Simulation summary

## monoclinic CsH2AsO4 (P21/m), +0.5% uniaxial deformation along [100]
PBE results
mean electron mass: 0.56 m_e

## RbLaCuO3 (Imm2), at 2 GPa
LDA results
density of states within about 0.2 eV of the Fermi level: 0.152 states/eV per atom

## NbAs (Fm-3m)
PET-OMAD-S (machine-learned potential) results
volume: 17.9 Å³/atom
lab value: NbAs (I41md): volume 17.39 Å³/atom (diffraction)

## trigonal Hf2Zr2SnS10 (P-3m1), (0001) in-plane biaxial strain of +0.75%
PBE+D3(BJ) results
volume: 22.1 Å³/atom

## trigonal GeSSe (P3m1)
LDA results
volume: 20.0 Å³/atom

## ScInN2 (R-3m)
MACE-MPA-0 (machine-learned potential) results
elastic constant C44: 83.40 GPa

## trigonal Rb2PtSi2 (P-3m1)
PBE results
bulk modulus: 21 GPa

## Cd3In2GeO8 (Cm), +2.25% biaxial strain in the (001) plane, other dimensions held
PBE results
mean distance to the nearest neighbour: 2.091 Å
shortest distance from O to its first shell of neighbours: 1.807 Å
longest distance from O to its first shell of neighbours: 2.290 Å